Simulation summary

Formula	Space group	System	measured	Theory	Remark	Result
cubic IrCoNiAl	F$\bar{4}$3m, no. 216	-	-	PBE	-	a-axis lattice constant 5.852 Å; crystallographic density D$_{x}$ 11.16 g cm⁻³; average distance from each atom to its closest neighbor 2.534 Å
monoclinic ZrWN$_{2}$O$_{2}$	Cm, no. 8	-	-	PBE	-	volume 13 Å³ per atom
orthorhombic Ta$_{2}$O$_{5}$	Pmm2, no. 25	-	Ta2O5 (phase not stated): density = 8.2 g/cm³ (printed as specific gravity)	PBEsol	-	a-axis lattice constant 3.835 Å; unit-cell parameter b 7.310 Å; lattice constant c 6.188 Å; crystallographic density D$_{x}$ 8.461 g cm⁻³; average distance from each atom to its closest neighbor 1.934 Å; shortest interatomic distance involving Ta 1.921 Å
willemite-II Si3N4	I-43d	+2% uniaxial strain along [001]	unstrained Si3N4 (amorphous): band gap = 5.0 eV (298 K)	PW91	-	theoretical band gap 4.0 eV
monoclinic ZrO$_{2}$	P2$_{1}$/c, no. 14	-	smallest direct gap = 5.3 eV (monoclinic, electron energy loss spectroscopy)	HSE06	-	theoretical minimum direct band gap 5.287 eV
tetragonal ScGeSe$_{2}$I	I$\bar{4}$m2, no. 119	-	-	LDA	-	volume 29 Å³ per atom
monoclinic InGaAlP$_{3}$	Cm, no. 8	-	-	LDA	-	hole effective mass (harmonic mean over directions) 0.239 m_e
cubic AlN	Pa$\bar{3}$, no. 205	-	-	MACE-MPA-0 (machine-learned potential)	-	relative energy vs. the wurtzite polymorph 371.7 meV atom⁻¹
cubic Ba$_{2}$ZrTiO$_{6}$	Fm$\bar{3}$m, no. 225	-	-	revPBE	doubtful: it includes the strain energy of another functional's geometry	formation energy from the elements -3.0 eV atom⁻¹
Cd6Se5Te	P3m1	-	-	LDA	-	formation energy from the elements -0.4 eV atom⁻¹
brownmillerite Ba$_{2}$In$_{2}$O$_{5}$	-	-	-	optB88-vdW	-	electron band mass 0.25 m_e
orthorhombic ZrSi$_{2}$O$_{6}$	C222, no. 21	(001) biaxial strain, ε = +2.4%	-	r2SCAN	-	a-axis lattice constant 5.289 Å; unit-cell parameter b 10.15 Å; lattice constant c 5.807 Å; crystallographic density D$_{x}$ 2.592 g cm⁻³; average distance from each atom to its closest neighbor 1.659 Å; minimum first-shell distance around Zr 1.960 Å
cubic Mg$_{3}$Y$_{2}$P$_{4}$	P$\bar{4}$3m, no. 215	at the lattice parameters of Mg$_{3}$Y$_{2}$As$_{4}$	-	mBJ	-	hole effective mass (harmonic mean over directions) 0.751 m_e
orthorhombic WHf$_{3}$Si$_{4}$	Pmm2, no. 25	-	-	PBE	-	formation energy from the elements -0.3 eV atom⁻¹
hexagonal BN	P$\bar{6}$m2, no. 187	-	-	rev-vdW-DF2	-	ΔE relative to P63/mmc -2.37 meV atom⁻¹
L12 MnNi$_{3}$	-	-	volume = 11.60 Å³/atom (diffraction)	r2SCAN	-	volume 11 Å³ per atom
orthorhombic TiSiO$_{4}$	Pnc2, no. 30	-	-	RPBE	-	theoretical band gap 2.1 eV
CuIn	Pm-3m	-	-	PBEsol	-	crystallographic density D$_{x}$ 8.812 g cm⁻³; average distance from each atom to its closest neighbor 2.795 Å; a-axis lattice constant 3.227 Å; shortest interatomic distance involving Cu 2.795 Å
monoclinic Mn$_{3}$Cd$_{3}$O$_{8}$	C2/m, no. 12	+1.5% uniaxial deformation along [010], cell otherwise fixed	-	MACE-MPA-0 (machine-learned potential)	-	elastic strain energy 1.688 meV atom⁻¹; uniaxial stress σ (positive in tension) 2.782 GPa
PdSn4	Ccce	-2.25% biaxial strain in the (100) plane, other dimensions held	-	PBE	doubtful	density of states within about 0.2 eV of the Fermi energy 0.345 states/eV per atom
trigonal In$_{2}$GaAlO$_{4}$	P$\bar{3}$m1, no. 164	-	-	r2SCAN	-	volume 12 Å³ per atom
Y2O3	R-3c	-	Y2O3 (Ia-3): volume = 14.87 Å³/atom (diffraction)	PBEsol	-	volume 14 Å³ per atom
tetragonal WO$_{3}$	P$\bar{4}$2$_{1}$m, no. 113	-	WO3 (P21/c): volume = 13.22 Å³/atom (diffraction)	PET-MAD-S 1.6 (machine-learned potential)	-	volume 14 Å³ per atom
rhombohedral Sc$_{2}$Ge$_{3}$Te$_{6}$	R3m, no. 160	(0001) biaxial strain, ε = +1%	-	rev-vdW-DF2	-	lattice strain Δd/d$_{0}$ of the (0001) planes -0.980 %